rhombohedral ScYSe2 (02-21) surface (R3m, no. 160) by r2SCAN+rVV10 => surface energy γ 1.15 J m⁻²
tetragonal SnBeSb2 (I-42d, no. 122) by r2SCAN+rVV10 => mean atomic volume 27.8 Å³/atom
MgCdSe2 (Pna21), temperature: 300 by DFT-r2SCAN => c-axis κ_lat at 300 K from first-principles Boltzmann transport (r²SCAN) 5.28 W/m-K
orthorhombic TiTl2O3 (Pnma, no. 62) by DD-RSH-CAM with spin-orbit coupling => calculated band-gap energy 3.25 eV
monoclinic Pd2LaSi2 (C2/c, no. 15) by DFT-r2SCAN => mean atomic volume 19.3 Å³/atom
tetragonal In2CuPS2 (I-4m2, no. 119) by DFT-r2SCAN => magnetic moment 0.00 μB/atom
Ba4NdIr3O12 (C2/m), gap: own, wavelength: 365, period: 100, width: 30, height: 150 by Meep, on r2SCAN with the gap of VASP's r2SCAN => wire-grid extinction ratio (ER) at λ = 365 nm 3.6 dB, pass-axis transmittance of the wire grid at 365 nm 86 %
tetragonal Pt6HfY (P4/mmm, no. 123) by DFT-r2SCAN => formation enthalpy -1.12 eV per atom
orthorhombic discandium trisulfide (Fddd, no. 70) by r2SCAN+rVV10 => r2SCAN-BTE phonon thermal conductivity at 300 K, maximised over all directions 6.10 W/m-K
Sc2N (R-3m) by r2SCAN+rVV10 => calculated band-gap energy 0.00 eV
Ag2CdZn3Ga2S8 (P1) by DD-r2SCANH with spin-orbit coupling => calculated band-gap energy 3.18 eV
rhombohedral BaLi4P2 (R-3m, no. 166) by DFT-r2SCAN => magnetic moment 0.00 μB/atom
double perovskite barium zinc tungstate by DFT-r2SCAN => shear elastic modulus 62 GPa, Young's modulus (Y) 163 GPa
rhombohedral AgSr8N4 (R-3m, no. 166) by r2SCAN+rVV10 => bulk elastic modulus 32 GPa
tetragonal Mn7SiO12 (I4_1/acd, no. 142) by r2SCAN+U (remark: without scattering by spins) => κL along a at 300 K (BTE, r2SCAN+U) 2.93 W/m-K, lattice thermal conductivity along the b axis at 300 K (BTE, r2SCAN+U) 2.93 W/m-K, phonon thermal conductivity in the c direction at 300 K from the BTE with r2SCAN+U force constants 3.10 W/m-K, phonon thermal conductivity κph in the direction where it is highest, from the Boltzmann equation with r2SCAN+U at 300 K 3.10 W/m-K, κl,avg (300 K, isotopically pure, BTE, r²SCAN+U) 2.98 W/m-K
Nd3Co13B2 (P6/mmm) by DFT-r2SCAN (remark: 4f moments left out; the magnetic order is undecided) => maximum on-site magnetic moment 1.93 Bohr magnetons, Js 0.84 T, absolute DOS spin polarization at EF 58 %, ferromagnetic stabilization energy relative to the lowest competing magnetic order 3 meV per magnetic atom; vs measured: ordered moment 1.7 μB (for Nd, 295 K, 1a site, neutron diffraction), saturation moment per atom 1.156 μB (1.5 K, magnetisation)
CrSCl (Pmmn) by r2SCAN+rVV10 => bulk elastic modulus 37 GPa
hexagonal AgYO2 (P6_3/mmc, no. 194) by HSEsol => calculated min. direct gap 4.26 eV, calculated band-gap energy (incl. SOC) 3.89 eV, mass density 5.92 g/cm^3, signed distance to the hull of all other phases (positive above) -16 meV atom⁻¹
FeCo2B (Pnma), (101) surface by DFT-r2SCAN => surface energy γ 2.69 J m⁻²
trigonal AlAg8 (P-31m, no. 162), spin-orbit: if heavy by DFT-r2SCAN => phonon-limited resistivity at 300 K along the most conductive direction (r2SCAN, with any spin-orbit correction) 3.93 μΩ·cm, ρ_max/ρ_min over directions (r2SCAN, SOC-corrected where applicable) 1.19, r2SCAN Ziman electron-phonon resistivity at 77 K, SOC-corrected where applicable 0.81 μΩ·cm, phonon-limited TCR at 300 K (r2SCAN, including any SOC correction) 0.352 % per K, τ_Drude (300 K, r2SCAN, SOC-corrected where applicable) 18.1 fs, r2SCAN plasma energy including any spin-orbit correction 7.82 eV
trigonal CrHoTeO6 (10-10) surface (P-31c, no. 163) by r2SCAN+U+rVV10 => surface energy γ 1.77 J m⁻²
Hf3AlC4 (Pm-3m) by r2SCAN, for the best-conducting or the mean polarisation (remark: above a zero of ε1 at 2.11 eV that is too damped to count) => ħω_p of the lowest plasmon (most conductive polarisation or polarisation average) 20.18 eV
cubic Ni7Re (Fm-3m, no. 225) by DFT-r2SCAN => mass density 11.23 g/cm^3, signed distance to the hull of all other phases (positive above) 123 meV atom⁻¹, cohesive energy (E_coh) 4.91 eV per atom, density of states at the Fermi energy 1.29 per eV per atom
trigonal Bi2Pb2Se5 (P-3m1, no. 164) by vdW-DF-cx => magnetic moment 0.00 μB/atom
Sc2SbS (Pnma) by DFT-r2SCAN => mass density 4.58 g/cm^3, signed distance to the hull of all other phases (positive above) -10 meV atom⁻¹, cohesive energy (E_coh) 5.01 eV per atom, density of states at the Fermi energy 0.36 per eV per atom
hexagonal SnRh3 (P6_3/mmc, no. 194) by DFT-r2SCAN => mass density 11.74 g/cm^3, signed distance to the hull of all other phases (positive above) 21 meV atom⁻¹, cohesive energy (E_coh) 5.16 eV per atom, density of states at the Fermi energy 0.79 per eV per atom
orthorhombic Mg4Te3Se (Pmm2, no. 25) by r2SCAN+rVV10 => shear elastic modulus 14 GPa, Young's modulus (Y) 38 GPa
Cd3ZnTe4 (P-43m) by r2SCAN+rVV10 => mean atomic volume 32.9 Å³/atom
trigonal divanadium nitride (01-11) surface (P-3m1, no. 164) by DFT-r2SCAN => E_vac − EF 4.07 eV
Rb2CdGeTe4 (I-42m) by DFT-r2SCAN => bulk elastic modulus 18 GPa
cubic InAuY2 (Fm-3m, no. 225) by r2SCAN+rVV10 => bulk elastic modulus 79 GPa
monoclinic AuRhLa2 (P2_1/m, no. 11) by DFT-r2SCAN => formation enthalpy -0.85 eV per atom